Simulation summary

With mTASK, we obtain for Cl substituting for O (site 2 of 3) in Sr2ScNbO6 in P21/c (1 in 24) (remark: doubtful: the moment doesn't fit the electron count, so bands are partly filled on this k-mesh) a total spin magnetic moment of the cell of 0.778 μB and a maximum atom-resolved spin moment of 0.201 μB.
With MACE-MPA-0 (machine-learned potential), we obtain for neutral Au on the Y site (Au_Y) (4-fold site) in orthorhombic Y5Rh2Au in Fmmm (pure-element reservoirs, 32-atom supercell) a ΔE_f of -0.77 eV.
Calculations on a Zn dopant on a Mg site (Zn_Mg) in orthorhombic Li2MgBr4 in Cmmm (site fraction 1/8) with PBEsol+D3(BJ) yield a calculated largest energy gap near the Fermi level of 4.273 eV and a calculated energy of the lowest unoccupied state relative to the highest occupied state of 4.273 eV.
With HISS, we obtain for rhombohedral PdNi2Sn4(0001) surface in R-3m (8.9 Å thick film) a calculated energy gap of 0.00 eV.
With DFT-PBEsol, we obtain for a (010)-oriented film of Hf2CuGe (~8 Å thick, indexed on the ordered crystal's axes) a unit cell dimension a of 5.308 angstrom, a cell length b of 7.435 angstrom, an avg. NN distance r_NN of 2.524 angstrom and a thickness t measured between outermost atomic centres of 5.976 angstrom.
Calculations on trigonal Sr3HfRu2O9 in P-3m1 with SCAN+rVV10 (remark: doubtful: it includes the strain energy of another functional's geometry) yield an E_f of -2.71 eV atom⁻¹.
With DFT (r2SCAN), we obtain for K2SiP2 in Ibam a unit cell dimension a of 6.869 angstrom, a cell length b of 12.98 angstrom and a lattice parameter c of 6.095 angstrom. Experiment gives K2SiP2 (Ibam) a = 6.867 Å (quoted from Eisenmann and Somer, on the paper's own axes).
Calculations on monoclinic Nb4MoW3B4 in Cm with PET-MAD-S 1.6 (machine-learned potential) yield an E_f of -0.55 eV atom⁻¹.
With hybrid DFT (HSE06), we obtain for monoclinic In2Ga2P3As(010) surface in Cm (8.1 Å thick film) a conduction band minimum below the vacuum level of 3.50 eV.
Calculations on a Cu dopant on a Ru site (Cu_Ru) in tetragonal SrRu2GeAs in I4mm (site fraction 1/10) with HISS yield a density of states within about 0.4 eV of the Fermi energy of 0.246 states/eV per atom.
With r2SCAN+SOC, we obtain for a neutral Bi-on-P antisite in Ba5Bi2P in P-1 (32-atom cell) a density of states within about 0.4 eV of the Fermi energy of 0.556 states/eV per atom.
Calculations on tetragonal FePd2Ni5(100) surface in I4/mmm (3.6 Å thick film) with hybrid DFT (HSE06) yield a net spin moment of 1.09 μ_B/atom.
Calculations on a Sn dopant on an Y site (Sn_Y) (site 1 of 2) in bixbyite Y2O3 (site fraction 1/16) with evGW@r2SCAN yield a calculated largest energy gap near the Fermi level of 3.003 eV and a calculated energy of the lowest unoccupied state relative to the highest occupied state of 1.681 eV. In the lab, undoped Y2O3 (Ia-3) shows a band gap of 5.6 eV (approximate value).
With DFT-PBEsol, we obtain for a neutral O vacancy (next to 1 Bi, 1 In and 1 Ir) in IrIn2BiO8 in Cmmm (24-atom cell) (remark: not the ground state; doubtful: the moment doesn't fit the electron count, so bands are partly filled on this k-mesh) a density of states within about 0.4 eV of the Fermi energy of 0.318 states/eV per atom, a spin polarisation in the vicinity of the Fermi level of 5.72 %, a total spin magnetic moment of the cell of 3.401 μB and a maximum atom-resolved spin moment of 0.714 μB.
With vdW-DF-C09, we obtain for tetragonal VAgAl2(110) surface in P4/mmm (5.8 Å thick film) (remark: doubtful) a net spin moment of 0.16 μ_B/atom.
With DFT-PBEsol, we obtain for monoclinic RuNi4Al5(100) surface in C2/m (11.8 Å thick film) a work function φ of 4.38 eV.
With optB88-vdW, we obtain for the (110) surface of Y8C4Bi in C2/m (10.4 Å film) a calculated energy gap of 0.00 eV.
Calculations on a Mn dopant on a Ta site (Mn_Ta) in γ-Ba4Ta2O9 in P6_3/m (site fraction 1/4) with r2SCAN+rVV10 yield a total spin magnetic moment of the cell of 2 μB and a maximum atom-resolved spin moment of 1.858 μB.
Calculations on tetragonal V2MoWPd8 in I4/mmm with SevenNet-l3i5 (machine-learned potential) yield an E_f of -0.16 eV atom⁻¹.
Calculations on Se substituting for N (site 2 of 2) in Ta2N in P-31m (1 in 9) with DFT (r2SCAN) yield a substitutional energy of 5.52 eV.
With DFT (r2SCAN), we obtain for orthorhombic Ag4Cu(110) surface in Pmmm (9.1 Å thick film) an avg. NN distance r_NN of 2.744 angstrom, a film thickness (nucleus to nucleus) of 7.045 angstrom and a separation of the closest pair of atoms of 2.591 angstrom.
Calculations on orthorhombic Y3Ir(100) surface in Pnma (10.7 Å thick film) with hybrid DFT (HSE06) yield a calculated energy gap of 0.00 eV. When bulk Y3Ir (Pnma) is measured, the band gap is 0 eV (metallic, no gap).
Calculations on monoclinic RhAsP(001) surface in P2_1 (13.7 Å thick film) with DFT (r2SCAN) yield a work function φ of 5.06 eV.
Calculations on orthorhombic NaBF4(100) surface (3.4 Å thick film) with DFT (r2SCAN) yield a specific surface energy of 0.19 J/m².